First-principles data

| Crystal | Space group | Theory | Remark | Highest zone-center phonon frequency [cm-1] | expt. |
|---|---|---|---|---|---|
| monoclinic germanium dioxide | C2/c | B3LYP | without LO-TO splitting | 1053 | GeO2 (rutile-type, P42/mnm): highest zone-centre phonon = 873 cm⁻¹ (300 K, micro-Raman spectroscopy) |
| monoclinic Ge1 Nb2 O5 S1 | Cc | r2SCANh | without LO-TO splitting | 918 | - |
| Ca4HfTi3Si4O20 | P-1 | PBE0 | without LO-TO splitting | 1018 | - |
| monoclinic Cu1 O8 Ta3 | P2_1/c | r2SCANh | without LO-TO splitting | 924 | - |
| NaSr4Al2B8O18Cl3 | P42nm | r²SCAN | without LO-TO splitting | 1477 | - |
| GaAlN2 | P3m1 | B3LYP | without LO-TO splitting | 717 | - |
| monoclinic N5 Sr1 Ta1 Ti1 Zn2 | Cc | HSE06 | without LO-TO splitting | 884 | - |
| monoclinic B2 F2 O7 P2 | C2 | r²SCAN | without LO-TO splitting | 1281 | - |
| triclinic Al2 La8 Lu1 O24 Sc5 | P-1 | r²SCAN | without LO-TO splitting | 702 | - |
| rhombohedral ordered Sn0.75Ge0.25S | R3 | r2SCANh | without LO-TO splitting | 306 | - |
| ScGaTi2NbSbO12 | Cm | r²SCAN | without LO-TO splitting | 836 | - |
| hexagonal Nb3 O6 Sc1 | P6_322 | r²SCAN | without LO-TO splitting | 708 | - |
| orthorhombic Al1 B1 Ca1 O4 | Ccc2 | r²SCAN | without LO-TO splitting | 1383 | - |
| monoclinic Al1 B1 O7 Si1 Sr2 | P2_1 | r²SCAN | without LO-TO splitting | 1080 | - |
| orthorhombic O7 Se1 Te2 | Pmn2_1 | r2SCAN+D4 | without LO-TO splitting | 909 | - |
| Li6Mg3CrGe2O12 | Pm | r2SCAN+U | without LO-TO splitting | 789 | - |
| Gd2Hf2O7 | Fd-3m | r²SCAN | without LO-TO splitting | 790 | highest zone-centre phonon = 767 cm⁻¹ (powder, Raman) |
| CaLu2O4 | P2/m | HSE06 | without LO-TO splitting | 555 | - |
| Pb3GeS4 | Pm | r²SCAN | without LO-TO splitting | 300 | - |
| monoclinic ordered NaSn0.5Ge0.5I1.5Br1.5 | P2_1/m | r2SCAN+rVV10 | without LO-TO splitting | 205 | - |
| triclinic Ba1 Ga2 S6 Si1 | P1 | r²SCAN | without LO-TO splitting | 542 | - |
| monoclinic ordered Na1.5Li0.5Mg2AlP3O12 | C2 | r²SCAN | without LO-TO splitting | 1177 | - |
| quartz (silica) | P3_221 | r²SCAN | without LO-TO splitting | 1163 | highest zone-centre phonon = 1157 cm⁻¹ (1.5 K, infrared reflectivity fit) |
| wolframite-type magnesium tungstate | - | r2SCANh | without LO-TO splitting | 939 | highest zone-centre phonon = 916.8 cm⁻¹ (wolframite, 298 K, highest Raman-active mode, Ag; infrared modes not listed, Raman spectroscopy) |